Calculated properties

crystal	space group	system	experimental value	functional	remark	cell volume per atom [Å^3/atom]
LaNi₃Cu₂	P6/mmm	-	-	optB88-vdW	-	15
CdPO2Cl	P21/m	-	-	PBEsol	-	16
HfMo3	P4/mmm	-	-	PBEsol	-	16
Zr₂NiGa₃	R3̄m	-	-	HSE06	-	16
Cl₃F	Cmc2₁	2 GPa	-	HSE06+D3	-	23
LaYGeMoO8	I-4	-	-	r2SCAN+D3(BJ)	-	13
SnAsSe	Pnna	-	-	r2SCAN+D3(BJ)	-	29
Cd₂SeTe	P3m1	-	-	PBEsol	doubtful: two programs disagree under PBEsol	31
Sr₂PdSn₃	Cm	-	-	MACE-MPA-0 (machine-learned potential)	-	28
InGa2Al2P5	R3m	-	-	PET-OMat-S (machine-learned potential)	-	22
Ta₂P₃	P6̄m2	-	-	r2SCAN+SOC	-	17
Zr₂PbGeS₆Se₂	Cm	-	-	HSE06+D3(BJ)	-	22
Ta4WMo	P4/mmm	-	-	LDA	-	16
AsSBr	P1̄	4 GPa	-	optB88-vdW	-	23
LuCuSi	P6₃mc	+3% equibiaxial strain in (0001)	unstrained LuCuSi (P63/mmc): volume = 17.33 Å³/atom (diffraction)	PET-OMat-S (machine-learned potential)	-	18
CdZnSi₂P₄	I4̄	-	-	PET-MAD-S 1.6+D3(BJ) (machine-learned potential)	-	20